Calculated properties

With r2SCAN, we obtain for the (100) surface of Hg3ZnS4 (P-43m) a VBM depth below vacuum of 5.78 eV.
Calculations on the (010) surface of ZrS5 (Cmcm) with r2SCAN+D4 yield a VBM depth below vacuum of 6.07 eV.
With r2SCAN+rVV10, we obtain for the (012) facet of Ba3BiAs4 (Immm) a VBM depth below vacuum of 3.42 eV.
Calculations on the (001) facet of ramsdellite-type titanium dioxide with r2SCAN+rVV10 yield a VBM depth below vacuum of 7.89 eV. Experiment gives TiO2 (P42/mnm) an ionisation energy of 7.57 eV (single crystal, (001) face, UPS work function plus XPS valence-band edge).